Simulation summary

Fe2N in P-1 by r²SCAN => formation energy 0.0 eV per atom; vs lab value: Fe2N (phase not stated): formation enthalpy = -3.766 kJ/mol (298 K)
PdBa₃Br₄ in I4/mcm by r2SCAN+rVV10 => density 5.42 g/cm³, energy above competing phases 105 meV/atom, cohesive energy 4.09 eV/atom
LaFeTh2O6 in R-3m by r2SCAN+U => formation energy -3.5 eV per atom
CdCsSb in P4/nmm by r²SCAN => density 5.47 g/cm³, energy above competing phases -68 meV/atom, cohesive energy 1.96 eV/atom, states at Fermi level 0.10 per eV per atom
GaGdCs₂O₄ in I4̄ by r²SCAN => density 5.49 g/cm³, energy above competing phases 40 meV/atom, cohesive energy 4.81 eV/atom
Fe₂Gd₂SrO₇ in Cmc2₁ by r2SCAN+U => largest atomic moment 6.83 μB, magnetisation 0.00 T, lead of parallel spins over the best other order -137 meV per magnetic atom
Ag₂RbF₇ in Ccce by the learned potential PET-MAD, at its own relaxed structure and not DFT's => volume in a learned potential, at its own relaxed structure 15.27 Å³ per atom, formation energy in a learned potential, at its own relaxed structures -1.534 eV per atom, energy above rivals in a learned potential, at its own relaxed structures 83 meV per atom
Mn₃CoTlO₈ in R3̄m by Slack's formula on r2SCAN+rVV10's elastic constants => lattice thermal conductivity at 300 K by Slack's formula 1.4 W/(m K)
beta-FeBiO₃ in Pnma by HSE06 => largest atomic moment 4.00 μB, magnetisation 0.00 T, lead of parallel spins over the best other order -181 meV per magnetic atom; vs lab value: FeBiO3 (rhombohedral R3c): saturation magnetisation = 0.0149 T (film, 298 K, weak ferromagnetism, maximum field 30 kOe, substrate contribution subtracted, magnetic hysteresis loop); FeBiO3 (R3c): ordered moment = 3.9 μB (for Fe, give or take 0.2, including the spin that spreads onto neighbouring oxygen, at 5 K, by inelastic neutron scattering, on a single crystal)
Mo₂Ti₅C₃N₄ in R3̄m by r²SCAN => magnetic moment 0.0 μB per atom
Al₂VO₈P in Amm2 by r2SCAN+U => bulk modulus 117 GPa
TiVO4 in I41md by PBE => formation energy -2.7 eV per atom
RbCdSb in Pnma by HSEsol => calculated least direct gap 0.58 eV, density 5.78 g/cm³, energy above competing phases 19 meV/atom
Ca₆Li₂N₉ in P3̄m1 by PBE => magnetic moment 0.0 μB per atom
NbTiTlO₅ in P2₁/m by r2SCAN+rVV10 => formation energy -2.7 eV per atom
FeCoCsO₄ in P31c by r2SCAN+U => volume 18 Å³ per atom